Task: estimate the mBJ result for LuHf₂NbO₈ (No. 119).
Answer: CBM effective mass 1.42 mₑ

Task: estimate the SOGGA result for Ag₂GeS₃ (No. 36) (-1.2% uniaxial deformation along [010]).
Answer: mean atomic volume 21.2 Å³ per atom
In the lab, unstrained Ag2GeS3 (Cmc21) shows a volume of 22.06 Å³/atom (diffraction).